Computed values

We ran rSCAN on PbFCl-type PrOCl(100) (space group P4/nmm, #129) (thickness t = 4.0 Å) and found that its VBM depth below vacuum is 5.32 eV.
We ran PBE+D3(BJ) on clinopyroxene MgGeO3(001) (space group C2/c, #15) (thickness t = 10.3 Å) and found that its VBM depth below vacuum is 6.46 eV.
We ran DFT-LDA on InSb(110) (thickness t = 9.2 Å) and found that its VBM depth below vacuum is 4.67 eV. As measured, the (110) surface of InSb (F-43m) has an ionisation energy of 4.77 eV (single crystal, (110) face, 300 K, p-type, 5e14 cm-3, photoelectric emission).
When the (010) surface of In2O3 (space group Pbcn) (11.0 Å film) is calculated with r2SCAN+D3(BJ)-ATM, the VBM depth below vacuum is 6.60 eV. In experiments on In2O3 (Ia-3), the ionisation energy is 8.15 eV.
When the (010) surface of InGaAlAs3 (space group Imm2) (4.2 Å film) is calculated with HSE06@PBE, the VBM depth below vacuum is 5.61 eV.
When a freestanding sheet of In2Ga2Se3Te (space group Pm, #6) (N = 2 layers) is calculated with DFT-LDA (remark: doubtful), the VBM depth below vacuum is 5.42 eV.
When YZnAsO(100) (space group P4/nmm, #129) (thickness t = 5.9 Å) is calculated with DFT-LDA, the VBM depth below vacuum is 3.68 eV.
We ran r2SCAN+rVV10 on a freestanding sheet of SnBiSbTe4 (space group R3m, #160) (N = 2 layers) (remark: doubtful) and found that its VBM depth below vacuum is 4.96 eV.
We ran DFT (PBEsol) on CdZnS2(11-20) (space group P3m1, #156) (thickness t = 7.9 Å) and found that its VBM depth below vacuum is 6.15 eV.
We ran PBEsol+D3 on zincblende ZnS(110) (thickness t = 3.8 Å) and found that its VBM depth below vacuum is 6.09 eV. Measurements on the (110) surface of ZnS (F-43m) find an ionisation energy of 7.5 eV ((110) face, photoemission).
We ran DFT (PBE) on a sheet of AlN and found that its VBM depth below vacuum is 5.32 eV.
We ran DFT-LDA on CdMgS2(11-20) (space group P3m1, #156) (thickness t = 4.1 Å) and found that its VBM depth below vacuum is 6.73 eV.
We ran HSE06@PBE on α-cristobalite SiO2(001) (thickness t = 8.6 Å) and found that its VBM depth below vacuum is 9.27 eV. When SiO2 (amorphous) is measured, the ionisation energy is 9.4 eV.
When In2SeS(100) (space group Pmn21, #31) (thickness t = 8.2 Å) is calculated with HSE06@PBE, the VBM depth below vacuum is 6.28 eV.
When Si3C2Ge(100) (space group C2, #5) (thickness t = 9.9 Å) is calculated with HSE06@PBE, the VBM depth below vacuum is 5.53 eV.
When a sheet of CdP2SnS6 (space group R-3) (3 layers) is calculated with HSE06@PBE, the VBM depth below vacuum is 5.97 eV.
When a (111)-oriented film of Li2Te (ca. 11 Å thick, outermost lithium exchanged for copper) is calculated with HSE03, the VBM depth below vacuum is 5.50 eV.
We ran DFT (PBEsol) on neutral As_P (site 3 of 5) in a sheet of Ge5SiAsP5 (calculated in a cell of 36 atoms) (remark: doubtful) and found that its VBM depth below vacuum is 5.57 eV.
When a freestanding sheet of Bi2Te3 (space group R-3m, #166) (1L) is calculated with vdW-DF-C09, the VBM depth below vacuum is 5.37 eV. In experiments on Bi2Te3 (R-3m), the ionisation energy is 5.3 eV (photoemission threshold).
We ran RPBE on GeS(11-20) (space group R3m, #160) (thickness t = 11.3 Å) and found that its VBM depth below vacuum is 4.67 eV. Experimentally, GeS (orthorhombic layered, Pnma) has an ionisation energy of 5.74 eV (XPS).
We ran DFT (PBEsol) on In3Al2P3As2(010) (space group Cm, #8) (thickness t = 8.2 Å) and found that its VBM depth below vacuum is 5.29 eV.
When a freestanding sheet of PbI2 (space group P63mc, #186) (N = 4 layers) is calculated with PBEsol+D3(BJ), the VBM depth below vacuum is 6.15 eV.
When rocksalt MgTe(110) (thickness t = 16.7 Å) is calculated with PBEsol+D3(BJ), the VBM depth below vacuum is 4.77 eV.
When hexagonal CdS(11-20) (thickness t = 6.2 Å) is calculated with DFT (PBE), the VBM depth below vacuum is 6.06 eV. Experimentally, CdS (P63mc) has an ionisation energy of 7.26 eV (photoemission).